Ba2BiInSe5 (Cmc21): calculated and measured properties

Volume. Calculations give 28.99 Å³/atom with HSE06+D3, 31.07 Å³/atom with r²SCAN, 30.92 Å³/atom with PBE0, 31.49 Å³/atom with GGA-PBE, 32.93 Å³/atom with B3LYP, 29.78 Å³/atom with vdW-DF-cx, 31.54 Å³/atom with rVV10, 28.58 Å³/atom with LDA, 30.3 Å³/atom with optB86b-vdW, 30.95 Å³/atom with HSE, 30.21 Å³/atom with vdW-DF3-opt2, 29.62 Å³/atom with revPBE+D3, 29.57 Å³/atom with GGA-PBEsol and 34.02 Å³/atom with vdW-DF2. Measurements give 30.29 Å³/atom (293 K, diffraction).

Band gap. Calculations give 2.45 eV with PBE0, 2.08 eV with GW (G0W0@r2SCAN), 1.05 eV with GGA-PBE, 1.03 eV with PBE+D3, 1.20 eV with r2SCAN+rVV10's gap plus its shift to 300 K, by r2SCAN's harmonic phonons, and in part a learned potential's expansion of a structure that it relaxed and DFT didn't, on the r2SCAN+rVV10 structure, 2.23 eV with QSGW with the vertex, on the r2SCAN+rVV10 structure, 1.45 eV with r2SCAN+D4, 0.99 eV with GGA-PBEsol, 1.79 eV with HSE, 1.71 eV with LAK, on the r2SCAN+rVV10 structure, 2.22 eV with G0W0@HSE06, on the r2SCAN+rVV10 structure, 1.68 eV with HSE06, corrected for spin-orbit coupling, 1.35 eV with r2SCAN, corrected for spin-orbit coupling and 0.94 eV with LDA. In the lab it is 1.4 eV (optical gap, powder, 298 K, diffuse reflectance).

Density. Calculations give 6.32 g/cm³ with HSE06+D3, 5.9 g/cm³ with r²SCAN, 5.92 g/cm³ with HSE, 5.82 g/cm³ with GGA-PBE and 6.04 g/cm³ with r2SCAN+rVV10. Measurements give 6.049 g/cm³ (single crystal, 293 K, X-ray density, single-crystal X-ray diffraction).